DFT results

ordered PtGe0.25Si0.75 (No. 4) | r²SCAN | lattice constant a 5.674 angstrom | b-axis length 5.979 angstrom | length of lattice vector c 7.303 angstrom | mass density 12.56 g/cm3 | mean nearest-neighbor separation 2.411 angstrom | lattice parameter β (conventional cell) 90.36 deg
ordered GaAs0.5Sb0.5 (No. 31) | GGA-PBEsol | lattice constant a 4.167 angstrom | b-axis length 8.356 angstrom | length of lattice vector c 5.866 angstrom | mass density 5.465 g/cm3 | mean nearest-neighbor separation 2.496 angstrom
ruthenium cobalt nickel silicide (RuCo2NiSi8) (No. 8) | GGA-PBEsol | lattice constant a 12.75 angstrom | b-axis length 3.791 angstrom | length of lattice vector c 6.663 angstrom | mass density 5.253 g/cm3 | mean nearest-neighbor separation 2.314 angstrom | lattice parameter β (conventional cell) 99.44 deg
ordered ZnSe0.2Te0.8 (No. 44) | r²SCAN | lattice constant a 4.264 angstrom | b-axis length 21.32 angstrom | length of lattice vector c 6.011 angstrom | mass density 5.570 g/cm3 | mean nearest-neighbor separation 2.573 angstrom | minimum first-shell distance around Zn 2.471 angstrom
lithium vanadium oxide (LiVO2) (No. 166), -3% [0001] uniaxial strain | GGA-PBEsol | lattice constant a 2.781 angstrom | length of lattice vector c 14.44 angstrom | mass density 4.628 g/cm3 | mean nearest-neighbor separation 1.998 angstrom | minimum first-shell distance around V 1.989 angstrom | longest V bond length in the first coordination shell 1.989 angstrom; vs experiment: unstrained LiVO2 (R-3m): density 4.4 g/cm³; unstrained LiVO2 (layered, R-3m): a = 2.841, c = 14.75 Å
3R-tungsten(IV) sulfide (No. 160), +2% [0001] uniaxial strain | PBE+D3(BJ) | lattice constant a 3.154 angstrom | length of lattice vector c 18.47 angstrom | mass density 7.761 g/cm3 | mean nearest-neighbor separation 2.409 angstrom | minimum first-shell distance around S 2.408 angstrom | longest S bond length in the first coordination shell 2.409 angstrom; vs experiment: unstrained WS2 (3R, R3m): a = 3.162, c = 18.5 Å, density 7.73 g/cm³
lutetium iron oxide (LuFeO3) (No. 9) | PBE+U | lattice constant a 10.40 angstrom | b-axis length 6.003 angstrom | length of lattice vector c 11.72 angstrom | lattice parameter β (conventional cell) 90.10 deg
molybdenum indium telluride (Mo3InTe3) (No. 176), under biaxial strain of -1.5% in the (0001) plane | r²SCAN | lattice constant a 9.473 angstrom | length of lattice vector c 4.608 angstrom | mass density 7.285 g/cm3 | mean nearest-neighbor separation 2.838 angstrom | minimum first-shell distance around Mo 2.631 angstrom | longest Mo bond length in the first coordination shell 2.886 angstrom; vs experiment: unstrained Mo3InTe3 (Tl2Mo6Se6 type, P63/m): a = 9.326, c = 4.59 Å (powder, X-ray diffraction)
cuprostibite (dicopper antimonide), -1.5% [110] uniaxial strain | r²SCAN | lattice constant a 3.984 angstrom | length of lattice vector c 6.078 angstrom | mass density 8.567 g/cm3 | mean nearest-neighbor separation 2.593 angstrom | minimum first-shell distance around Cu 2.566 angstrom | longest Cu bond length in the first coordination shell 2.855 angstrom; vs experiment: unstrained Cu2Sb (cuprostibite, P4/nmm): density 8.42 g/cm³ (calculated from cell, natural mineral, X-ray); unstrained Cu2Sb (tetragonal, P4/nmm): a = 4, c = 6.092 Å
cobalt gold selenide (CoAuSe4) (No. 14), under biaxial strain of -1% in the (001) plane | GGA-PBE | lattice constant a 6.442 angstrom | b-axis length 5.954 angstrom | length of lattice vector c 6.095 angstrom | mass density 8.133 g/cm3 | mean nearest-neighbor separation 2.443 angstrom | minimum first-shell distance around Au 2.611 angstrom
Sn3GeSi2N8 (No. 6), under biaxial strain of +3% in the (001) plane | GGA-PBEsol | lattice constant a 8.416 angstrom | b-axis length 3.269 angstrom | length of lattice vector c 8.175 angstrom | mass density 5.061 g/cm3 | mean nearest-neighbor separation 1.843 angstrom | minimum first-shell distance around Sn 1.988 angstrom
TiS (P-6m2), +2% uniaxial strain along [0001] | GGA-PBEsol | lattice constant a 3.203 angstrom | length of lattice vector c 3.250 angstrom | mass density 4.597 g/cm3 | mean nearest-neighbor separation 2.462 angstrom | minimum first-shell distance around S 2.462 angstrom | longest S bond length in the first coordination shell 2.462 angstrom; vs experiment: unstrained TiS (P-6m2): a = 3.287, c = 3.21 Å (powder); unstrained TiS (P63/mmc): density 4.57 g/cm³ (x-ray)
barium scandium nickel oxide (Ba2Sc2NiO6) (No. 107) | PBE+U | lattice constant a 4.028 angstrom | length of lattice vector c 21.35 angstrom
Au-Cu-Sn compound AuCu5Sn6 (No. 164), -0.75% [0001] uniaxial strain | r²SCAN | lattice constant a 4.185 angstrom | length of lattice vector c 15.23 angstrom | mass density 8.818 g/cm3 | mean nearest-neighbor separation 2.608 angstrom | minimum first-shell distance around Au 2.667 angstrom | longest Au bond length in the first coordination shell 2.823 angstrom
zirconium(IV) iodide (No. 13), +2.4% [100] uniaxial strain | PBE+D3(BJ) | lattice constant a 7.334 angstrom | b-axis length 8.290 angstrom | length of lattice vector c 7.028 angstrom | mass density 4.945 g/cm3 | mean nearest-neighbor separation 2.781 angstrom | minimum first-shell distance around Zr 2.715 angstrom; vs experiment: unstrained ZrI4 (monoclinic, P2/c): density 4.793 g/cm³
GeSi2N4 (No. 9), under biaxial strain of -1% in the (001) plane | GGA-PBEsol | lattice constant a 6.496 angstrom | b-axis length 9.266 angstrom | length of lattice vector c 5.710 angstrom | mass density 4.336 g/cm3 | mean nearest-neighbor separation 1.751 angstrom | minimum first-shell distance around Ge 1.823 angstrom